According to HSE06, hexagonal Mg₂InSbTe₂ (P6₃mc) has a calculated Eg of 1.42 eV.
Experimentally, MgWO4 (P2/c) has a volume of 10.98 Å³/atom (diffraction). According to r²SCAN+U, MgWO4 (C2/m) has a volume per atom of 12.6 Å³/atom.
According to r2SCAN, monoclinic YTa₃N₆ (P2₁/m) has a magnetic moment of 0.00 μB/atom.
According to r2SCAN, SrC3Br (P-3m1) has a D_calc of 3.62 g/cm3, a decomposition energy ΔEd (compound minus competing phases) of 33 meV/atom, an E_coh per atom of 5.95 eV per atom and a density of states at the Fermi energy of 0.09 per eV per atom.
According to r²SCAN+rVV10, orthorhombic Ba₃SnS (Cmcm) has a volume per atom of 40.4 Å³/atom.
At the r²SCAN+rVV10 level, orthorhombic Ag₂Hg (Immm) shows a shear modulus μ of 22 GPa and a tensile modulus of 62 GPa.
At the r2SCAN level, triclinic Mg₂Ti₂KrF₁₄ (P1̄) shows a volume per atom of 15.0 Å³/atom.
According to HSE06+D3, SiNF7 (R3m) has a calculated lowest direct bandgap of 8.44 eV, a D_calc of 1.76 g/cm3 and a decomposition energy ΔEd (compound minus competing phases) of 17 meV/atom.
As measured, ScAs (Fm-3m) has a band gap of 0 eV (metallic, no gap). At the HSE06 level, hexagonal ScAs (P6₃/mmc) shows a calculated Eg of 0.00 eV.
According to r2SCAN, hexagonal BaGa(BO₃)F₂ (P6₃/m) has a shear modulus μ of 43 GPa and a tensile modulus of 109 GPa.
According to r2SCAN, cubic ScHf₃C₄ (Pm3̄m) has a formation energy of -0.91 eV per atom.
At the r2SCAN level, hexagonal DyCu₂Al₃ (P6/mmm) shows a r2SCAN resistivity of a square wire of width 8 nm at room temperature of 32.4 micro-ohm cm.
When Mn2AlB2 (Cmmm) is measured, the ordered moment is 0.71 μB (for Mn, 1.6 K, neutron powder diffraction). According to PBEsol, Mn₂AlB₂ MAB phase has a largest atomic magnetic moment of 0.62 μB, a volume magnetization μ0M of 0.00 T, a Fermi-level spin polarization magnitude of 0.00 % and a FM stabilisation energy against the most favourable competing order of -18 meV per magnetic atom.
At the r2SCAN level, the (010) surface of Rb2ZrTe3 (P21/c) shows a γ_surf of 0.20 J/m².
At the r²SCANh level, Mg4Si3As6Te (R3) shows an ion-clamped dielectric constant of 7.93, a wavenumber of the lowest optical phonon at the Γ point of 70 1/cm and a highest optical phonon frequency for q → 0 including the nonanalytic term of 410 1/cm.
According to r2SCAN, a (100)-oriented surface of tetragonal TaNb₂O₃ (P4/mmm) has a γ_surf of 1.73 J/m².
At the G0W0 with spin-orbit coupling level, monoclinic LaTa₂O₅N (P2₁) shows a calculated Eg of 3.97 eV.
At the r2SCAN level, a (100)-oriented surface of cubic spinel ZnAl₂S₄ (remark: may be polar) shows a γ_surf of 0.87 J/m².
According to r²SCAN, for the best-conducting or the mean polarisation, cubic PtAlSi (F4̄3m) has a lowest plasmon energy for the electric field along the most conductive direction or averaged over directions of 2.33 eV.
According to r²SCAN0, rhombohedral CaHgO₂ (R3̄m) has a volume per atom of 17.1 Å³/atom.
At the r²SCAN+U level, triclinic Na₂CuTiO₄ (P1̄) (remark: without LO-TO splitting) shows a top zone-centre optical mode of 660 1/cm.
According to phonons alone in r²SCAN, at 300 K, trigonal Ti₂TaC₃ (P3̄m1) has a r2SCAN electron mean free path at room temperature of 7.6 nm.
At the r2SCAN level, cubic RhIrAs (F4̄3m) shows a B0 of 235 GPa.
At the r2SCAN level, hexagonal Y₃Si₅ (P6̄2m) shows a formation energy of -0.70 eV per atom.
According to r2SCAN, a (101̄6)-oriented surface of hexagonal Zr₃B₄N (P6̄m2) has a γ_surf of 2.71 J/m².
According to r2SCAN, rhombohedral NaZnBr₃ (R3̄) has a shear modulus μ of 10 GPa and a tensile modulus of 26 GPa.
According to HSE06, rhombohedral ordered Ba₀.₅Ca₀.₅LaOF₃ (R3m) has a calculated lowest direct bandgap of 5.87 eV.
At the Boltzmann equation in PET-MAD, on a structure that the potential relaxed and DFT didn't level, tetragonal RbMo₂F₇ (I4/mmm) (temperature: 300) shows a Tr(κL)/3 at room temperature (BTE, ML interatomic potential) of 2.92 W m-1 K-1, a largest eigenvalue of the κl tensor at room temperature (MLIP + BTE) of 3.86 W m-1 K-1, a smallest eigenvalue of κ_lat (ML potential, phonon BTE, T = 300 K) of 1.05 W m-1 K-1, a κph anisotropy ratio (max/min, 300 K, MLFF + BTE) of 3.66, an orientation-averaged phonon thermal conductivity at room temperature excluding phonon-isotope scattering (BTE with MLIP force constants) of 2.94 W m-1 K-1 and a mode-averaged relative phonon linewidth ⟨Γ/ω⟩ (MLFF + BTE, 300 K) of 2.94 %.
According to r2SCAN, tetragonal CuFe₄AlS₈ (P4̄) has a largest atomic magnetic moment of 3.48 μB, a volume magnetization μ0M of 0.00 T, a Fermi-level spin polarization magnitude of 99 % and a FM stabilisation energy against the most favourable competing order of -434 meV per magnetic atom.
At the r²SCAN+U level, rhombohedral SrMnO₂ (R3̄m) shows a calculated Eg of 2.84 eV.
According to B3LYP, cubic Zn₃BeSe₄ (P4̄3m) has a formation energy of -0.92 eV per atom.
At the r2SCAN level, a (202̄1)-oriented surface of hexagonal Cr₃C₂N (P6̄2m) (nonmagnetic calculation) shows a work function of 3.93 eV.